Calculated properties

[PET-OMat-S (machine-learned potential)] D023 zirconium trialuminide (No. 139), under 8 GPa pressure: volume per atom = 16.3 Å³/atom [lab value: ZrAl3 (I4/mmm) at ambient pressure: volume = 17.34 Å³/atom (diffraction)]
[SevenNet-l3i5 (machine-learned potential)] NaHNb₂O₆ (No. 146): volume per atom = 12.4 Å³/atom
[r2SCAN meta-GGA] Pd2Ge (P63/mmc): volume per atom = 15.0 Å³/atom
[DFT (PBEsol)] Ti2CoCu (P4/mmm): volume per atom = 13.3 Å³/atom
[DFT-LDA] Sn₈SiC (No. 44): volume per atom = 27.4 Å³/atom
[PET-OMat-S+D3(BJ) (machine-learned potential)] Y₂Sc₃N₅ (No. 166), (0001) in-plane biaxial strain of -0.5%: volume per atom = 12.4 Å³/atom
[DFT (PBEsol)] zinc-blende cadmium monosulfide: volume per atom = 24.9 Å³/atom [lab value: volume = 24.81 Å³/atom (diffraction)]
[PET-OMAD-S (machine-learned potential)] Zn₅SSe₃Te (No. 44): volume per atom = 22.8 Å³/atom
[DFT (PBE)] ZrNbF6 (Fm-3m), -1% biaxial strain in the (111) plane: volume per atom = 18.2 Å³/atom
[DFT (PBE)] ZrNbGe₂ (No. 71): volume per atom = 18.1 Å³/atom
[DFT (PBEsol)] BaSrNiAsO6 (F-43m): volume per atom = 11.6 Å³/atom
[DFT (PBE)] Na₂Bi₂Se₃S (No. 44): volume per atom = 26.3 Å³/atom
[PET-OMat-S (machine-learned potential)] In₂PSb (No. 160): volume per atom = 31.4 Å³/atom
[MACE-MPA-0 (machine-learned potential)] Mn₂CoNiSb₂ (No. 160), under 3 GPa pressure: volume per atom = 16.6 Å³/atom
[DFT (PBEsol)] Sr2RuNbO6 (C2/m), -1.6% biaxial strain in the (001) plane: volume per atom = 12.2 Å³/atom
[GFN1-xTB (tight binding)] B₅N₂As₃ (No. 44): volume per atom = 10.0 Å³/atom